Calculations on calcium zirconium tin carbide (Ca<sub>3</sub>Zr<sub>3</sub>Sn<sub>2</sub>C<sub>2</sub>) (P-4m2) (-1% biaxial strain in the (100) plane) with PBEsol yield a N(E) within ~0.2 eV of E<sub>F</sub> of 0.488 states/eV per atom, an E<sub>strain</sub> of 2.951 meV atom⁻¹ and a half-trace of the in-plane stress tensor (compression negative) of -2.261 GPa.

Calculations on PdSSe (Pca2<sub>1</sub>) (-2% biaxial strain in the (001) plane) with rev-vdW-DF2 yield an E<sub>strain</sub> of 5.920 meV atom⁻¹ and a half-trace of the in-plane stress tensor (compression negative) of -2.562 GPa.

Calculations on lead zirconium hafnium oxide (Pb<sub>2</sub>ZrHfO<sub>6</sub>) (Pmm2) (-1.6% uniaxial strain along [001]) with PBE yield a longest O–neighbour distance in the first coordination sphere of 2.118 Å and an average transverse strain of 0.450 %.

With PET-MAD-S 1.6 (machine-learned potential), we obtain for NaCl-type InSb (-0.5% uniaxial strain along [111]) a frequency of the lowest Γ-point optical mode (negative values denote imaginary frequencies) of 97.10 cm⁻¹.

With PBE+D3(BJ), we obtain for stishovite (O<sub>2</sub>Si) (remark: doubtful: it includes the strain energy of another functional's geometry) a ΔE relative to I-4m2 of -128.6 meV atom⁻¹.

Calculations on cobalt nickel silicide (Co<sub>3</sub>NiSi<sub>4</sub>) (R3) (-3% uniaxial strain along [1-100]) with PBEsol yield a volume of 11 Å^3/atom.

With PET-MAD-S 1.6 (machine-learned potential), we obtain for AlAsNSb (R3m) a frequency of the lowest Γ-point optical mode (negative values denote imaginary frequencies) of -270.6 cm⁻¹.

Experimentally, GeSe (Pnma) at ambient pressure has a volume of 22.57 Å³/atom (diffraction). With r²SCAN, we obtain for cubic GeSe (at 2 GPa) a volume of 22 Å^3/atom.